crystal & space group & system & method & result & measured \\
\hline
Ba4Bi3 & I-43d & - & DFT (PBEsol) & cell volume per atom 41.2 A^3/atom & volume 41.94 Å³/atom (diffraction) \\
BeN3PZn & Pna21, #33 & - & DFT (r2SCAN) & net magnetic moment μ 0.00 Bohr magnetons per atom & - \\
Ca2InThTe4 (calcium indium thorium telluride) & I4/mmm, #139 & (101) surface & r²SCAN+rVV10 & vacuum work function 3.21 eV & - \\
Ti2InO (titanium indium oxide) & P-3m1, #164 & - & DFT (r2SCAN) & mass density 6.41 g/cc; energy relative to competing phases 171 meV per atom; crystal binding energy relative to isolated atoms 5.02 eV/atom; DOS at the Fermi level 0.68 per eV per atom & - \\